DFT results

compound  symmetry  system  theory  result  experimental value
orthorhombic Cs$_{3}$RbPtTe(110) surface  No. 26  -  r²SCAN+rVV10  surface formation energy 0.27 J/m2  -
cubic CaO  No. 225  -  DFT-r2SCAN  shear modulus 69 GPa; elastic modulus 169 GPa  CaO (lime, Fm-3m): shear modulus = 81.2 GPa (298 K)
elpasolite Cs$_{2}$NaLaI$_{6}$  -  -  an estimate of Ce³⁺'s light (PBEsol ΔSCF and a learned potential's force constants)  estimated ΔE$_{Stokes}$(Ce³⁺) 0.12 eV; estimated FWHM of each of the two Ce³⁺ emission bands at 300 K 135 meV  -
orthorhombic Ag$_{3}$VSe$_{4}$  No. 31  -  r²SCAN+rVV10  E$_{form}$ -0.34 eV per atom  -
rhombohedral GaAl$_{3}$O$_{6}$  No. 148  -  DFT-HSE06  theoretical band gap E$_{g}$ 6.86 eV  GaAl3O6 (alloy, R-3c): band gap = 7.88 eV (film, XPS energy-loss onset)
orthorhombic W$_{4}$SiB$_{4}$H  No. 44  -  DFT-r2SCAN  E$_{form}$ -0.08 eV per atom  -
monoclinic CsPa$_{3}$O$_{2}$N$_{4}$  No. 14  -  DFT-HSE06  theoretical minimum direct energy gap 2.56 eV  -
trigonal Mo$_{3}$N$_{3}$H  No. 164  -  DFT-r2SCAN  B$_{0}$ 323 GPa  -
BaSb2  P21/m  -  DFT-r2SCAN  B$_{0}$ 31 GPa  -
NiSnF8  Imm2  -  r²SCAN+rVV10  mean atomic volume 11.9 Å³/atom  -
Ac2SeS  R-3m  (10-17) surface  DFT-r2SCAN  vacuum work function 2.67 eV  -
cubic CuAuBe$_{4}$  No. 216  -  DFT-r2SCAN  mass per unit volume 8.38 g cm⁻³; E$_{coh}$ per atom 3.92 eV per atom; N(E$_{F}$) 0.127 per eV per atom  -
monoclinic Sc$_{4}$Hf$_{4}$C$_{7}$  No. 10  -  DFT-r2SCAN  shear modulus 123 GPa; elastic modulus 298 GPa  -
CuAu-I-type MnPt(101) surface  -  -  DFT-r2SCAN  vacuum work function 4.92 eV  -
Zn2InAsTe2  Imm2  -  DFT-HSE06  theoretical minimum direct energy gap 1.54 eV  -
orthorhombic AcIrSe$_{3}$  No. 62  -  DFT-r2SCAN  net spin moment 0.00 μ_B/atom  -